compound	symmetry	system	theory	V/N [Å³ per atom]	measured
Cu3Co2PtNi2	Fmmm	-	PET-OMat-S (machine-learned potential)	11.9	-
In3Ga2P2As3	Imm2	-2.4% biaxial strain in the (010) plane	DFT (PBEsol)	24.0	-
In2GaBNP3	P1	-	DFT (PBEsol)	17.3	-
Hf2TaWS8	P3m1	-	DFT-LDA	18.8	-
metacinnabar (mercuric sulfide)	-	-	DFT (r2SCAN)	26.2	volume 25.05 Å³/atom (diffraction)
LiBi	Pm-3m	-	SevenNet-l3i5 (machine-learned potential)	23.4	-
Pb2AlNbO6	Fm-3m	-	MS2	12.0	-
Cd2Mg6S5Te3	P3m1	-1% biaxial strain in the (0001) plane	hybrid DFT (HSE06)	26.7	-
Au3In2	P-3m1	-	DFT (PBEsol)	20.6	-
WFe2Ni	P4/mmm	-	DFT (r2SCAN)	11.9	-
Sc5Co4In	P4/mmm	-	SevenNet-l3i5 (machine-learned potential)	16.8	-
Li2CdPbO4	Imma	Imma order with 46% unlike pairs	DFT (PBEsol)	11.8	-
Nb2Mo3Ru3	Cmmm	-	DFT (r2SCAN)	15.5	-
GaS	I4/mmm	-	SCAN	17.8	GaS (P63/mmc): volume 21.57 Å³/atom (diffraction)
β-iron monoboride	Pnma	-	DFT (r2SCAN)	8.1	volume 8.23 Å³/atom (300 K, diffraction)
La3Pd4Pb4	Immm	-	DFT (PBEsol)	24.4	-
CoFe2Si	Fm-3m	-	PET-OMat-S (machine-learned potential)	10.9	-
Kr	Fm-3m	-	rVV10	42.3	-
HfSnSeTe3	Pm	-	rVV10	32.0	-
TaNbCo4Mo2	P-4m2	+1.5% biaxial strain in the (001) plane	DFT (PBEsol)	13.2	-
In3Ga2AsSb4	R3m	-0.5% biaxial strain in the (0001) plane	PET-OMAD-S (machine-learned potential)	30.6	-
ZnSnGePAs	P1	+2% biaxial strain in the (001) plane	DFT-LDA	21.5	-
triclinic CuWO4	P-1	+1% uniaxial strain along [001]	PET-OMAD-S (machine-learned potential)	11.1	unstrained CuWO4 (P-1): volume 11.02 Å³/atom (diffraction)
Ta4Ru2CoCu	Amm2	-	DFT (PBEsol)	14.8	-
ω-titanium	-	-0.5% uniaxial strain along [0001]	DFT (PBEsol)	16.4	unstrained Ti (P63/mmc): volume 17.66 Å³/atom (diffraction)
Al2In6P2Sb5As	Cm	-	PET-OMAD-S (machine-learned potential)	29.8	-
La3In4Ge2	C2/m	+1.5% biaxial strain in the (001) plane	DFT (r2SCAN)	28.6	-
URuGa	P-62m	+1.5% uniaxial strain along [0001]	PET-OMat-S (machine-learned potential)	18.2	-
In2Ga2AsSb3	P3m1	-	DFT (PBEsol)	30.1	-
LiSrHfNbO6	F-43m	-	SOGGA11	13.2	-
RbSc5Te4Se4	Cm	-	DFT (PBEsol)	27.8	-
HfIr5Cd4	P4/mmm	-	PET-OMat-S (machine-learned potential)	17.2	-